Computed values

Within MACE-MPA-0 (machine-learned potential), simple cubic Sn is found to have an atomic volume of 29.2 Å3/atom. As measured, Sn (I41/amd) has a volume of 27.05 Å³/atom (diffraction).

γ-TiAl (space group P4/mmm) was studied in MEAM (force field), where its atomic volume equals 16.5 Å3/atom.

Within PBEsol, rhombohedral Ru$_2$CoNiSi$_8$ (space group #166) is found to have an atomic volume of 13.9 Å3/atom.

Within PBE, Li2PtCd (space group F-43m) is found to have an atomic volume of 16.2 Å3/atom.

orthorhombic ZrTaSi (space group #46) was studied in r²SCAN, where its atomic volume equals 17.5 Å3/atom.

Within PET-OMAD-S (machine-learned potential), tetragonal K$_3$BiNb$_2$O$_9$ (space group #99) ((001) in-plane biaxial strain of +3.6%) is found to have an atomic volume of 14.2 Å3/atom.

Within PBEsol, rhombohedral MgZn$_5$O$_6$ (space group #146) is found to have an atomic volume of 11.8 Å3/atom.

Ti6Co7Al16 (space group Fm-3m) was studied in PBE, where its atomic volume equals 14.1 Å3/atom.